crystal & space group & case & method & remark & result & experimental value \\
\hline
hcp Y & P63/mmc & - & DFT (PBE) & - & near-Fermi-level density of states (DOS, window half-width ≈ 0.2 eV) 1.985 states/eV per atom; unscreened plasma energy averaged over polarisation directions 3.960 eV; ħω_p,ab 3.312 eV; intraband plasma energy for polarisation parallel to the c axis 5.010 eV; orientation-averaged ρλ product 10.31 10⁻¹⁶ Ω m²; ρλ figure of merit for basal-plane transport 15.02 10⁻¹⁶ Ω m² & - \\
MnIrB$_2$P$_2$ & P1, triclinic & - & r2SCAN meta-GGA & doubtful & near-Fermi-level density of states (DOS, window half-width ≈ 0.2 eV) 0.155 states/eV per atom & - \\
HfTiNb$_2$N$_4$ & P2/m, monoclinic & - & DFT (PBE) & - & near-Fermi-level density of states (DOS, window half-width ≈ 0.2 eV) 0.419 states/eV per atom & - \\
NiAl6 & R-3m & -2.4% biaxial strain in the (0001) plane & DFT (PBEsol) & - & near-Fermi-level density of states (DOS, window half-width ≈ 0.2 eV) 0.382 states/eV per atom; energy relative to the unstrained structure 11.04 meV/atom; mean biaxial stress (tension positive) -5.109 GPa & - \\
PtSiCSn & P3m1, trigonal & - & r2SCAN+rVV10 & - & near-Fermi-level density of states (DOS, window half-width ≈ 0.2 eV) 0.262 states/eV per atom & - \\
Ta2N & P-31m & - & DFT (PBE) & - & near-Fermi-level density of states (DOS, window half-width ≈ 0.2 eV) 0.334 states/eV per atom & - \\
D022 VNi3 & I4/mmm & +1% uniaxial strain along [001], other dimensions held & DFT (PBEsol) & - & near-Fermi-level density of states (DOS, window half-width ≈ 0.2 eV) 0.675 states/eV per atom; average v$_F$ 2.711 10⁵ m/s; energy relative to the unstrained structure 1.167 meV/atom; stress along the uniaxial loading direction (positive for tension) 3.447 GPa & - \\
W$_2$Rh$_2$C & R$\bar{3}$m, rhombohedral & (0001) plane strained biaxially by -2.25% & AM05 & - & near-Fermi-level density of states (DOS, window half-width ≈ 0.2 eV) 0.677 states/eV per atom & - \\
CoSi & Fm-3m & - & revPBE & - & near-Fermi-level density of states (DOS, window half-width ≈ 0.2 eV) 0.713 states/eV per atom & - \\
Na$_4$CdTl$_3$ & P$\bar{4}$m2, tetragonal & (100) plane strained biaxially by -2% & DFT (PBE) & - & near-Fermi-level density of states (DOS, window half-width ≈ 0.2 eV) 0.275 states/eV per atom; energy relative to the unstrained structure 3.069 meV/atom; mean biaxial stress (tension positive) -0.938 GPa & - \\
Co & Im-3m & - & DFT (PBEsol) & - & near-Fermi-level density of states (DOS, window half-width ≈ 0.2 eV) 1.490 states/eV per atom; average v$_F$ 3.201 10⁵ m/s; spin polarisation of the electronic states near the Fermi level -80.16 %; maximum spin magnetic moment on a single atom 1.783 μ_B & Co (Im-3m): ordered moment 1.7 μB (film, for Co) \\
MoFe & Cmme, orthorhombic & uniaxially strained by +1% along [100] & DFT (PBEsol) & - & near-Fermi-level density of states (DOS, window half-width ≈ 0.2 eV) 0.761 states/eV per atom; spin polarisation of the electronic states near the Fermi level -1.90 %; maximum spin magnetic moment on a single atom 2.213 μ_B; energy relative to the unstrained structure 0.864 meV/atom; stress along the uniaxial loading direction (positive for tension) 2.191 GPa & - \\